First-principles data

- CuO in Fm-3m: LAK mean density of states in a window of roughly ±0.4 eV centred on E<sub>F</sub> 0.725 states/eV per atom
- Au<sub>3</sub>KNI in P3m1, no. 156: PBEsol (remark: doubtful) mean density of states in a window of roughly ±0.2 eV centred on E<sub>F</sub> 0.058 states/eV per atom
- Sn<sub>2</sub>Ag<sub>3</sub>Ta<sub>3</sub> in P4mm, no. 99: LDA mass density 12.98 g/cc, ⟨d<sub>NN</sub>⟩ 2.864 Å, lattice parameter a 4.050 Å, c lattice constant 8.608 Å, average Ta-site bond length (12 nearest neighbors) 2.930 Å
- ordered In<sub>0.25</sub>Ga<sub>0.75</sub>As<sub>0.75</sub>Sb<sub>0.25</sub> in Pmm2, no. 25: PET-OMat-S (machine-learned potential) bulk elastic modulus 51 GPa
- CuAu-I-type GaAs<sub>0.5</sub>Sb<sub>0.5</sub>: LDA formation energy from the elements -0.18 eV/atom
- SnCsF<sub>3</sub> in Pm-3m, no. 221: PBEsol G<sub>Hill</sub> 17.82 GPa, Young's modulus (Voigt–Reuss–Hill average) 47.55 GPa, elastic stiffness coefficient c<sub>11</sub> 90.58 GPa, elastic stiffness coefficient c<sub>12</sub> 26.47 GPa, elastic stiffness coefficient c<sub>44</sub> 11.77 GPa
- alpha-SnCsI<sub>3</sub> in Pm-3m, no. 221: PBEsol V/N 46.7 A^3/atom; vs experiment: SnCsI3 (Pnma): volume = 43.59 Å³/atom (300 K, diffraction)
- RuNiSi2 in P21, -2.4% biaxial strain in the (001) plane: PBEsol V/N 11.7 A^3/atom